Simulation summary

ordered Hf$_{0.5}$Zr$_{0.5}$IrCoIn (space group No. 115)
functional: HSE06 hybrid DFT
remark: doubtful: it includes the strain energy of another functional's geometry
formation enthalpy: -0.70 eV atom⁻¹

Ti$_5$Se$_4$ (space group No. 87)
functional: HSE06 hybrid DFT
near-Fermi-level density of states (DOS, window half-width ≈ 0.2 eV): 0.534 states/eV per atom

Hg$_3$Ga$_2$O$_6$ (space group No. 167), on the lattice of Sr3Ga2O6
functional: DFT (PBEsol)
CBM effective mass: 1.15 m_e

C14 Laves phase TaCo$_2$, +1% biaxial strain in the (0001) plane, other dimensions held
functional: mBEEF
near-Fermi-level density of states (DOS, window half-width ≈ 0.4 eV): 1.307 states/eV per atom

Sr$_2$CoH$_5$ (space group No. 107)
functional: mTASK
CBM effective mass: 1.52 m_e

ZrAu$_6$Al (space group No. 123)
functional: MACE-MPA-0 (machine-learned potential)
formation enthalpy: -0.25 eV atom⁻¹

Ta5Rh (space group Cmmm), +2% uniaxial strain along [100]
functional: r2SCAN meta-GGA
strain energy per atom: 3.193 meV per atom
stress along the uniaxial loading direction (positive for tension): 3.101 GPa

RbPbGeO$_3$F (space group No. 187), on the lattice of CsPbGeO3F
functional: HSE06 hybrid DFT
calculated smallest direct gap: 4.439 eV

IrSb (space group F-43m)
functional: DFT (PBEsol)
mean atomic volume: 25.0 Å^3/atom

Ca$_2$Ir$_4$ZnSi$_3$ (space group No. 115)
functional: HSE06 hybrid DFT
near-Fermi-level density of states (DOS, window half-width ≈ 0.2 eV): 0.245 states/eV per atom

Cs$_2$AgAuS$_2$ (space group No. 187), P-6m2 order with 50% unlike pairs
functional: PET-MAD-S 1.6 (machine-learned potential)
total energy minus that of the P-6m2 configuration in which 0% of pairs are unlike: 1.720 meV per atom

Cu$_6$Sn (space group No. 166)
functional: WC
mean atomic volume: 13.0 Å^3/atom

CoPdNi$_4$ (space group No. 12), +1.5% uniaxial strain along [100]
functional: HSE06 hybrid DFT
remark: doubtful: the cells may be in different spin or electronic states, so their differences needn't come from the stated change
near-Fermi-level density of states (DOS, window half-width ≈ 0.2 eV): 0.320 states/eV per atom
spin polarization around the Fermi energy: -30.39 %
maximum spin magnetic moment on a single atom: 2.106 μ_B

CoNi$_7$Si$_2$Ge$_2$ (space group No. 6), at 15 GPa
functional: DFT (PBEsol)
calculated E$_g$: 0.00 eV

Y$_3$ZrRh$_4$ (space group No. 123), -2% biaxial strain in the (001) plane
functional: MS-B86bl
calculated E$_g$: 0.00 eV

Fe$_2$Rh$_8$Zn$_2$SnPb$_3$ (space group No. 139)
functional: HSE12s
remark: doubtful: the run may have ended in a false, metastable or unconverged electronic or spin state
near-Fermi-level density of states (DOS, window half-width ≈ 0.4 eV): 0.296 states/eV per atom
spin polarization around the Fermi energy: -28.50 %
maximum spin magnetic moment on a single atom: 3.819 μ_B

CuInTe2 (space group Pmn21), -3% biaxial strain in the (001) plane
functional: r2SCAN meta-GGA
strain energy per atom: 10.57 meV per atom
mean in-plane stress σ$_∥$ (positive = tensile): -1.913 GPa

FeCu$_2$Ga (space group No. 225), at 6 GPa
functional: BLYP
calculated E$_g$: 0.00 eV

InAl$_2$N$_2$Sb (space group No. 156)
functional: r2SCAN meta-GGA
remark: doubtful: it includes the strain energy of another functional's geometry
formation enthalpy: -0.26 eV atom⁻¹

Zr$_5$S$_4$ (space group No. 87)
functional: r2SCAN meta-GGA
mean atomic volume: 20.6 Å^3/atom

Pb2CdS2Se (space group Imm2), +1.5% shear strain between [001] and [100]
functional: TASK
hole eff. mass (directional harmonic avg.): 0.305 m_e

Ti$_6$VAl$_5$ (space group No. 10)
functional: MACE-MPA-0 (machine-learned potential)
Voigt–Reuss–Hill shear modulus: 55.51 GPa
Young's modulus E in the Hill approximation: 145.0 GPa
Poisson's ratio (Hill): 0.306
aggregate compressional wave velocity V$_P$: 6.984 km/s
isotropic aggregate V$_S$: 3.692 km/s
Debye characteristic temperature from elastic data: 486.9 K

Nb11Mo (space group Cmmm)
functional: HSE12s
mean atomic volume: 17.6 Å^3/atom

Cr$_3$FeAl$_4$ (space group No. 123)
functional: r2SCAN+rVV10
remark: not the ground state
mean atomic volume: 13.5 Å^3/atom

W$_4$V$_3$ (space group No. 166)
functional: DFT (PBEsol)
mean atomic volume: 14.5 Å^3/atom

C7H6BrN3O4S2 (space group P1)
functional: r2SCAN+D3(BJ)
calculated smallest direct gap: 3.726 eV

MnRhGa (space group No. 62)
functional: HSE06 hybrid DFT
remark: not the ground state
magnetization M: 1.34 Bohr magnetons per atom

Ni6Cu2SnPb11 (space group Pm)
functional: HSE06 hybrid DFT
near-Fermi-level density of states (DOS, window half-width ≈ 0.4 eV): 0.401 states/eV per atom

ordered InSe$_{0.5}$S$_{0.5}$ (space group No. 8)
functional: rev-vdW-DF2
B$_0$: 31 GPa

ordered Rb$_2$Zn$_{0.5}$Cd$_{0.5}$Ge$_{0.5}$Sn$_{0.5}$ (space group No. 8), Cm order with 67% unlike pairs
functional: B1WC
calculated E$_g$: 1.03 eV

NaNbS$_2$ (space group No. 187)
functional: HLE17
calculated E$_g$: 0.90 eV

β-MoNi$_4$, -1% biaxial strain in the (110) plane
functional: DFT (PBEsol)
calculated E$_g$: 0.00 eV
experiment: unstrained MoNi4 (I4/m): band gap = 0 eV (metallic, no gap)